hybrid DFT (HSE06) run on As2La (P21/m, No. 11) finished: theoretical band gap = 0.00 eV
DD-RSH-CAM run on Cl2IRb (P63/mmc, No. 194) finished: theoretical band gap = 5.77 eV
GW (G₀W₀@r2SCAN) run on ordered Hg0.5Zn0.5Te (P-4m2, No. 115), (001)-plane biaxial strain: -1.5% finished: theoretical band gap = 0.80 eV
rMGGAC run on Rb2H2SSe (Pm) finished: theoretical band gap = 4.06 eV
hybrid DFT (HSE06) run on Cl4Cs2InTl (P2/m, No. 10) finished: theoretical band gap = 3.80 eV
hybrid DFT (HSE06) run on CoGeY (P4/nmm, No. 129) finished: theoretical band gap = 0.00 eV; vs experiment: CoGeY (Pnma): band gap 0 eV (a metal, no gap)
HISS+SOC run on CGe3Si6 (Cm, No. 8) finished: theoretical band gap = 0.87 eV
DFT (PBEsol) run on HfVN2 (Pmmn) (remark: not the ground state; doubtful) finished: theoretical band gap = 0.00 eV
WC run on Al2Au2CuTi2Zn (P-4m2, No. 115) finished: theoretical band gap = 0.00 eV
hybrid DFT (HSE06) run on ordered In0.5Ga0.5As0.25P0.75 (R3m, No. 160), at 2 gigapascals finished: theoretical band gap = 0.79 eV
optPBE-vdW run on Au4Ba2InMgZn4 (C2/m, No. 12) finished: theoretical band gap = 0.00 eV
hybrid DFT (HSE06) run on ordered CaSe0.5Te0.5 (R3m, No. 160) finished: theoretical band gap = 3.37 eV
TPSS run on SrMgTl2 (Fm-3m) finished: theoretical band gap = 0.00 eV
DFT (r2SCAN) run on Cu2LaY (Amm2, No. 38), fixed LaYPd2 cell finished: theoretical band gap = 0.00 eV
DFT (PBEsol) run on MoNb2 (P4/mmm, No. 123) finished: theoretical band gap = 0.00 eV
optB88-vdW run on ordered PbSn0.5Ge0.5P2 (I-4, No. 82) finished: theoretical band gap = 0.18 eV
hybrid DFT (HSE06) run on In2Ga4AlP7 (Imm2) finished: theoretical band gap = 2.09 eV
hybrid DFT (HSE06) run on GaMoO3 (P21/m, No. 11) (remark: not the ground state) finished: theoretical band gap = 1.79 eV
hybrid DFT (HSE06) run on Al4CuRu (P4/mcc, No. 124) (remark: doubtful) finished: theoretical band gap = 0.00 eV
DFT (r2SCAN) run on HfTiRuZn (I4/mmm) finished: theoretical band gap = 0.00 eV
HSEsol run on AlMoRh (Imm2, No. 44), fixed MoRhCu cell finished: theoretical band gap = 0.00 eV
ωB97X run on AgCs2GaF6 (P-3m1) finished: theoretical band gap = 10.04 eV
hybrid DFT (HSE06) run on AlCdNO (Pmc21, No. 26) finished: theoretical band gap = 1.92 eV
MVS run on At2HLu (P63/mmc, No. 194), at 2 gigapascals finished: theoretical band gap = 3.18 eV
DFT (PBEsol) run on NaO2F2 (C2/m) finished: theoretical band gap = 0.00 eV
hybrid DFT (HSE06) run on gamma-TiCu (P4/nmm), -1.2% biaxial strain in the (100) plane finished: theoretical band gap = 0.00 eV
N12-SX run on cubic Na3Sb finished: theoretical band gap = 0.91 eV; vs experiment: Na3Sb (hexagonal, P63/mmc): band gap 1.1 eV (n-type photocathode)
DFT (r2SCAN) run on AgBiF4 (I41/amd), +0.8% biaxial strain in the (001) plane finished: theoretical band gap = 3.43 eV
HISS+SOC run on GaSrY (P4/nmm, No. 129) finished: theoretical band gap = 0.00 eV
hybrid DFT (HSE06) run on Al2InP3 (P3m1, No. 156), at 3 gigapascals finished: theoretical band gap = 1.86 eV
DFT (r2SCAN) run on Ga2Te5 (I4/m, No. 87), +2.4% [001]/[110] shear strain finished: theoretical band gap = 1.30 eV; vs experiment: Ga2Te5 (I4/m): smallest direct gap 1.36 eV (film, optical absorption corrected for scattering)
TPSS run on AuHf4Ir (P4/mmm, No. 123), +3% strain along [001], no Poisson relaxation finished: theoretical band gap = 0.00 eV